Calculated properties

PET-OMat-S (machine-learned potential) predicts that SnNi2Co2U in #44 ((100) biaxial strain, ε = +3.6%) has a volume of 14.8 Å³/atom.

r2SCAN predicts that Zr6CO2 in #162 has a volume of 16.3 Å³/atom.

r2SCANh gives Ge2SnS3 in #164 a volume of 21.0 Å³/atom.

SOGGA predicts that CrRb3Te4 in #217 ((001) biaxial strain, ε = -1%) has a volume of 38.2 Å³/atom.

MACE-MPA-0 (machine-learned potential) gives chalcopyrite MgSiAs2 in #122 a volume of 24.0 Å³/atom.

rVV10 gives Mo2HfSe2Te4 in #156 a volume of 26.9 Å³/atom.

PET-OMat-S (machine-learned potential) gives Ni2PdFe2Mn in #47 (at 4.5 GPa) a volume of 11.4 Å³/atom.

r2SCAN gives Sn2Pb4Se5Te in #156 (at 2 GPa) a volume of 28.5 Å³/atom.

r2SCAN+D3(BJ) gives C8H10P2 in #14 (at 1 GPa) a volume of 9.9 Å³/atom.

PBEsol predicts that Ni2GeSi in #26 (+0.8% axial strain in the [100] direction) has a volume of 12.5 Å³/atom.

SevenNet-0 (machine-learned potential) predicts that Y3IrCuNiAl3 in P-6 has a volume of 19.1 Å³/atom.

PET-OMat-S (machine-learned potential) gives Al5In2As4P3 in #160 a volume of 23.9 Å³/atom.

rev-vdW-DF2 gives NbBaP2 in #166 a volume of 22.8 Å³/atom.

rVV10 gives Si2H12B2N2 in #14 a volume of 9.2 Å³/atom.

r2SCAN predicts that BaTeF6 in #12 has a volume of 25.3 Å³/atom. Experiment gives BaTeF6 (Fdd2) a volume of 16.11 Å³/atom (diffraction).

HSE06 gives PtMnFe2 in #225 a volume of 14.1 Å³/atom.